Simulation summary

optPBE-vdW gives D019 Ni₃Sn a calculated electronic band gap of 0.00 eV. When Ni3Sn (P63/mmc) is measured, the band gap is 0 eV (metallic, no gap).
DFT-HSE06 gives rock-salt gallium(II) telluride ([001], [110] shear strain component = +4.5%) a DOS within ~0.2 eV of EF of 0.390 states/eV per atom, a Fermi-surface average of vF of 11.39 10⁵ m/s, an E_strained − E_unstrained of -0.487 meV per atom and a τ_shear of 0.170 GPa.
DFT-HSE06 predicts that K₃Ta₂BiO₉ [P-3m1, trigonal] ((0001)-plane biaxial strain: +2.25%, cell clamped out of plane) (remark: doubtful: two programs disagree under PBEsol) has an E_strained − E_unstrained of 16.85 meV per atom.
GFN1-xTB (tight binding) predicts that 2H-tungsten diselenide (+1% uniaxial deformation along [11-20], cell otherwise fixed) has an E_strained − E_unstrained of 1.051 meV per atom and a stress along the uniaxial loading direction (positive for tension) of 1.746 GPa.
DFT-HSE06 predicts that MgLa₂Y [P4/mmm, tetragonal] has a formation energy per atom of -0.01 eV atom⁻¹.
PET-OMAD-S (machine-learned potential) predicts that TiRh2Pd [P4/mmm] has a lowest optical phonon frequency at Γ (imaginary shown as negative) of 154.1 cm^-1.
DFT-HSE06 gives Cs₄Au₂SbAs [Amm2, orthorhombic] an electron band mass of 0.48 mₑ.
evGW0@r2SCAN gives ScAl₄Sb₂P₃ [P1, triclinic] a calculated electronic band gap of 1.94 eV.
PET-OMat-S (machine-learned potential) predicts that In₂Ga₃N₅ [Imm2, orthorhombic] has a lowest optical phonon frequency at Γ (imaginary shown as negative) of 92.46 cm^-1, an average κL at 300 K of 51.49 W/(m K) and an orientation-averaged phonon thermal conductivity at 300 K for isotopically pure material of 55.96 W/(m K).
DFT-HSE06 predicts that Ba₂Sr₃Pd [Immm, orthorhombic] (biaxially strained by -1.6% in the (001) plane) has a DOS within ~0.2 eV of EF of 0.768 states/eV per atom, an E_strained − E_unstrained of 2.610 meV per atom and a mean in-plane stress (negative in compression) of -0.514 GPa.
DFT-r2SCAN gives ZrCoPtZn [F-43m] a density of 11.06 g/cm^3, a ⟨dNN⟩ of 2.715 Å, a cell parameter a of 6.271 Å and an average distance from the Pt site to its 8 nearest neighbors of 2.715 Å.
DFT-HSE06 gives NiAs-type niobium monosulfide [P6₃/mmc, hexagonal] (+2% uniaxial deformation along [1-100], cell otherwise fixed) a lowest optical phonon frequency at Γ (imaginary shown as negative) of 144.5 cm^-1.
PET-OMat-S (machine-learned potential) gives Ga₂GeTe [I-42d, tetragonal] a lowest optical phonon frequency at Γ (imaginary shown as negative) of 53.61 cm^-1.
PBEsol+D3 predicts that LiCa2PO [P4/mmm] has a lowest optical phonon frequency at Γ (imaginary shown as negative) of 120.7 cm^-1.
DFT-r2SCAN gives BaZnAl₃ [I4mm, tetragonal] (remark: without LO-TO splitting) a maximum zone-center phonon frequency (no LO-TO splitting) of 299 cm^-1.
PET-MAD-S 1.6+D3(BJ) (machine-learned potential) gives Ba₅V₄O₁₅ [P-3m1, trigonal] (remark: without LO-TO splitting) a maximum zone-center phonon frequency (no LO-TO splitting) of 882 cm^-1.
PET-MAD-S 1.6 (machine-learned potential) gives Pb₂Ge₃ [R-3m, rhombohedral] (remark: doubtful: it relaxed to a cell whose proportions differ from the given one's by over 8%; without LO-TO splitting) a maximum zone-center phonon frequency (no LO-TO splitting) of 267 cm^-1.
DFT-HSE06 predicts that Sr₂Bi₂O₇ [Imma, orthorhombic] has a lowest optical phonon frequency at Γ (imaginary shown as negative) of 54.10 cm^-1.
DFT (LDA) gives Si2SeS3 [P-3m1] an average volume per atom of 18.4 A^3/atom.
PBE0 gives Cs₂LiBiBr₆ [Fm-3m, cubic] an average volume per atom of 35.4 A^3/atom.
SevenNet-0 (machine-learned potential) gives La₂PdCuGe₂ [P-6m2, hexagonal] (uniaxial strain ∥ [1-100]: +0.8%) a lowest optical phonon frequency at Γ (imaginary shown as negative) of 37.13 cm^-1.
DFT-PBEsol gives CGe₈Si₃ [P3m1, trigonal] a DOS within ~0.4 eV of EF of 0.122 states/eV per atom, a Voigt–Reuss–Hill shear modulus of 47.50 GPa, a polycrystalline Young's modulus (Hill) of 119.2 GPa, an elastic stiffness coefficient c11 of 140.8 GPa, an elastic stiffness coefficient c12 of 57.64 GPa and an elastic stiffness coefficient c13 of 33.56 GPa.
DFT-HSE06 gives V₈Pd [I4/mmm, tetragonal] a formation energy per atom of -0.13 eV atom⁻¹.
DFT-HSE06 gives AgPbTeF [P4/nmm, tetragonal] (at 3 gigapascals) a calculated lowest direct bandgap of 2.231 eV.